DFT results

| Compound | Symmetry | System | experimental value | Method | Remark | Result |
|---|---|---|---|---|---|---|
| zinc-blende beryllium sulfide | - | - | - | PBEsol+D3(BJ) | - | theoretical direct gap E$_{g}$,dir 5.539 eV |
| Ag$_{2}$CuPbTe$_{4}$ | I-42m, no. 121 | - | - | HSE06 | - | density of states within about 0.2 eV of the Fermi energy 0.453 states/eV per atom |
| ordered Cd$_{0.75}$Hg$_{0.25}$O | Pm-3m, no. 221 | - | - | PBEsol | - | volume per atom 13 A^3/atom |
| SnHgS2 | P3m1 | - | - | MACE-MPA-0 (machine-learned potential) | doubtful: it relaxed to a cell whose proportions differ from the given one's by over 8% | minimum optical phonon frequency ω$_{min}$ at the Γ point (imaginary modes negative) 12.17 cm⁻¹ |
| NaMnO$_{2}$ (sodium manganese dioxide) | P2/c, no. 13 | - | - | HISS | - | net magnetic moment μ 0.0 μB per atom |
| ordered InSb$_{0.25}$P$_{0.75}$ | Pm-3m, no. 221 | - | - | r²SCAN | - | density of states within about 0.2 eV of the Fermi energy 0.562 states/eV per atom |
| Na$_{2}$BaSiTe$_{4}$ | I-42m, no. 121 | - | - | r²SCAN | - | one-third of the trace of the high-frequency dielectric tensor 5.436; mean long-wavelength refractive index 2.332 |
| Ru3IrGeSi3 | R3 | - | - | PET-OMat-S (machine-learned potential) | - | bulk modulus 168 GPa |
| WVSiGe3 | Amm2 | - | - | SCAN | - | density of states within about 0.2 eV of the Fermi energy 0.344 states/eV per atom |
| HfVW$_{2}$ | Cmmm, no. 65 | lattice parameters set to NbVW$_{2}$ values | - | PBEsol | - | density of states within about 0.2 eV of the Fermi energy 0.965 states/eV per atom; mean Fermi speed 4.092 10⁵ m/s; direction-averaged Drude plasma frequency 6.588 eV; bulk resistivity × MFP, directional mean 6.691 10⁻¹⁶ Ω m² |
| ordered NaMg$_{0.5}$Zn$_{0.5}$BN$_{2}$ | C222, no. 21 | - | - | HSE06 | doubtful: it includes the strain energy of another functional's geometry | ΔE$_{mix}$ vs. I-4m2 NaMgBN$_{2}$ and I-4m2 NaZnBN$_{2}$ 0.005 meV per atom |
| Cs$_{2}$TaOBrCl$_{4}$ | I4mm, no. 107 | - | - | r2SCAN+D3(BJ)-ATM | - | minimum optical phonon frequency ω$_{min}$ at the Γ point (imaginary modes negative) 14.80 cm⁻¹; one-third of the trace of the high-frequency dielectric tensor 2.836; mean long-wavelength refractive index 1.684; birefringence (n$_{e}$ − n$_{o}$) -0.038 |
| B31 nickel monosilicide | - | +1% (100) biaxial strain | unstrained NiSi (Pnma): volume 12.09 Å³/atom (diffraction) | PET-OMAD-S (machine-learned potential) | - | volume per atom 12 A^3/atom |
| RhPtZnIn | Pmmm, no. 47 | - | - | r2SCAN+D3(BJ)-ATM | - | volume per atom 15 A^3/atom |
| B1 sodium fluoride | - | - | cohesive energy 182 kcal/mol (six-coordinate structure) | AFQMC | - | cohesion energy 4.018 eV/atom |
| VCo$_{2}$Zn | Fm-3m, no. 225 | - | - | PET-OMat-S (machine-learned potential) | - | minimum optical phonon frequency ω$_{min}$ at the Γ point (imaginary modes negative) 214.9 cm⁻¹ |
| RbMg4SbBi2 | P4/mmm | - | - | r²SCAN | - | volume per atom 32 A^3/atom |
| Zr6Ta3Ir2Rh | Cmmm | +1.5% biaxial strain in the (100) plane | - | PBEsol | - | theoretical VBM–CBM gap 0.0 eV |
| rock-salt indium nitride | Fm-3m, no. 225 | - | InN (P63mc): volume 15.39 Å³/atom (diffraction) | rev-vdW-DF2 | - | volume per atom 13 A^3/atom |
| HfSnTe3S | P-1 | - | - | r2SCAN+D3(BJ) | - | formation energy -0.7 eV/atom |
| ordered SrCaMgAs$_{1.5}$P$_{0.5}$ | Cm, no. 8 | - | - | PBEsol | - | theoretical VBM–CBM gap 0.8 eV |
| AgAlSiO4 | I-4 | - | - | LDA | - | average electron effective mass 0.43 mₑ |
| LiSnP | P3m1, no. 156 | - | - | r2SCAN+rVV10 | - | theoretical direct gap E$_{g}$,dir 2.036 eV |
| NaCdAsO4 | I-4 | - | - | r2SCAN+D4 | - | theoretical direct gap E$_{g}$,dir 3.322 eV |
| MgCN$_{2}$ (magnesium cyanamide) | R-3m, no. 166 | +1% (0001) biaxial strain | - | Hartree-Fock | - | theoretical direct gap E$_{g}$,dir 12.73 eV |
| AgYS$_{2}$ | I4$_{1}$/amd, no. 141 | - | - | PBEsol | without LO-TO splitting | highest optical phonon frequency at Γ 298 cm⁻¹ |
| SrSiNb$_{2}$O$_{8}$ | C2/m, no. 12 | - | - | SevenNet-0 (machine-learned potential) | without LO-TO splitting | highest optical phonon frequency at Γ 917 cm⁻¹ |
| InAlO$_{3}$ | R3c, no. 161 | - | - | PET-OMAD-S (machine-learned potential) | without LO-TO splitting | highest optical phonon frequency at Γ 671 cm⁻¹ |
| Be$_{3}$ZnSe$_{4}$ | P-43m, no. 215 | at a pressure of 10 GPa | - | PBEsol | without LO-TO splitting | highest optical phonon frequency at Γ 624 cm⁻¹ |
| NaLi$_{2}$YAs$_{2}$ | P-3m1, no. 164 | - | - | PBEsol | - | volume per atom 19 A^3/atom |
| LiZrIrGe | F-43m, no. 216 | - | - | PET-MAD-S 1.6 (machine-learned potential) | - | formation energy -0.7 eV/atom |
| ordered Mg$_{0.5}$Zn$_{0.5}$Se | Pmn2$_{1}$, no. 31 | - | - | PET-OMAD-S (machine-learned potential) | doubtful: it relaxed to a cell whose proportions differ from the given one's by over 8% | minimum optical phonon frequency ω$_{min}$ at the Γ point (imaginary modes negative) 52.26 cm⁻¹ |